At the PBEsol level, Ga4Al4N7P [Cm] (+2.4% biaxial strain in the (010) plane) shows an average volume per atom of 12.3 Å3/atom.
According to PET-OMat-S+D3(BJ) (machine-learned potential), monoclinic InSe (under 1.5 GPa) (remark: doubtful) has an average volume per atom of 24.0 Å3/atom.
In experiments on Cu2GeSe3 (Cc), the volume is 21.48 Å³/atom (293 K, diffraction). According to PBE+D3(BJ), Cu₂GeSe₃ [Cc] has an average volume per atom of 21.7 Å3/atom.
According to MACE-MPA-0 (machine-learned potential), Pb₃Sn₂SSe₄ [Cm] has an average volume per atom of 28.8 Å3/atom.